Simulation summary

When P substituting for Se (site 2 of 2) in Cd3SSe2 (space group P31m) (1 in 12) is calculated with optB88-vdW, the computed largest energy gap near the Fermi level is 0.789 eV and the computed ε(lowest unoccupied) − ε(highest occupied) is 0.000 eV.
When Re incorporated on the Mg sublattice (Re_Mg) in alpha-magnesium sesquicarbide (12.5% Re) is calculated with HISS, the computed largest energy gap near the Fermi level is 0.915 eV, the computed ε(lowest unoccupied) − ε(highest occupied) is 0.915 eV, the net magnetic moment of the simulation cell (spin only) is 1 μB and the largest on-site spin moment is 0.460 μB.
We ran PBEsol+U on Pb incorporated on the Sc sublattice (Pb_Sc) in AlScY2O6 (space group R-3, rhombohedral) (1 in 4) and found that its computed largest energy gap near the Fermi level is 2.035 eV and its computed ε(lowest unoccupied) − ε(highest occupied) is 0.134 eV.
We ran HSE on Se incorporated on the Br sublattice (Se_Br) in Ba2P7Br (space group P21/m, monoclinic) (1 in 4) (remark: doubtful: a missing or small moment may come from starting with too little spin, or none) and found that its computed largest energy gap near the Fermi level is 1.894 eV and its computed ε(lowest unoccupied) − ε(highest occupied) is 0.000 eV.
We ran LDA on Sb incorporated on the S sublattice (Sb_S) (site 1 of 2) in a sheet of ordered MoSSe0.5Te0.5 (1 in 12) and found that its computed largest energy gap near the Fermi level is 1.157 eV and its computed ε(lowest unoccupied) − ε(highest occupied) is 0.000 eV.
We ran DD-r2SCANH on Zn incorporated on the Mg sublattice (Zn_Mg) in chalcopyrite magnesium silicon phosphide (1 in 8) and found that its computed largest energy gap near the Fermi level is 2.227 eV and its computed ε(lowest unoccupied) − ε(highest occupied) is 2.227 eV. Measurements on undoped MgSiP2 (chalcopyrite, I-42d) find a band gap of 2.34 eV (UV-vis-NIR transmittance).
When rhombohedral lanthanum gallate (space group R-3c, rhombohedral) is calculated with HSE, the computed largest energy gap near the Fermi level is 5.541 eV and the computed ε(lowest unoccupied) − ε(highest occupied) is 5.541 eV. Measurements on LaGaO3 (orthorhombic perovskite, Pnma) find a band gap of 4.4 eV.
When the neutral Br vacancy (V_Br) in ReRb2Br6 (space group Fm-3m, cubic) (36-atom cell) is calculated with HSE06+SOC (remark: not the ground state; doubtful), the computed largest energy gap near the Fermi level is 1.394 eV, the computed ε(lowest unoccupied) − ε(highest occupied) is 1.394 eV, the net magnetic moment of the simulation cell (spin only) is 0.942 μB, the largest on-site spin moment is 3.216 μB and the largest magnitude of the atomic orbital moment μL is 0.149 μB.
When PtBa3O4 (space group I4/mmm, tetragonal) is calculated with HSEsol, the computed largest energy gap near the Fermi level is 3.022 eV and the computed ε(lowest unoccupied) − ε(highest occupied) is 3.022 eV.
When MgCd5Te6 (space group P2) is calculated with HSE, the computed largest energy gap near the Fermi level is 1.771 eV and the computed ε(lowest unoccupied) − ε(highest occupied) is 1.771 eV.
When O substituting for F in LaInF6 (space group Fm-3m) (1 in 24) is calculated with DD-r2SCANH (remark: doubtful: the run may have ended in a false, metastable or unconverged electronic or spin state), the computed largest energy gap near the Fermi level is 5.617 eV and the computed ε(lowest unoccupied) − ε(highest occupied) is 0.000 eV.
We ran HISS on Zr2BiNaO6 (space group C2/m, monoclinic) and found that its computed largest energy gap near the Fermi level is 4.750 eV and its computed ε(lowest unoccupied) − ε(highest occupied) is 4.750 eV.
We ran HSE on SrRuTeO6 (space group P312) and found that its computed largest energy gap near the Fermi level is 1.903 eV, its computed ε(lowest unoccupied) − ε(highest occupied) is 1.903 eV and its largest on-site spin moment is 1.338 μB.
When S incorporated on the P sublattice (S_P) in ordered GaP0.5Sb0.5 (space group I-42d, tetragonal) (1 in 10) is calculated with LDA, the computed largest energy gap near the Fermi level is 0.420 eV and the computed ε(lowest unoccupied) − ε(highest occupied) is 0.000 eV.
We ran HSE on a neutral Tl vacancy (5-fold site) in Tl2Se2O5 (space group P1) (27-atom cell) and found that its computed largest energy gap near the Fermi level is 2.812 eV, its computed ε(lowest unoccupied) − ε(highest occupied) is 1.171 eV, its net magnetic moment of the simulation cell (spin only) is 1 μB and its largest on-site spin moment is 0.261 μB.
When NbSb13Te21 (space group R3, rhombohedral) is calculated with HSE (remark: doubtful), the computed largest energy gap near the Fermi level is 0.427 eV and the computed ε(lowest unoccupied) − ε(highest occupied) is 0.427 eV.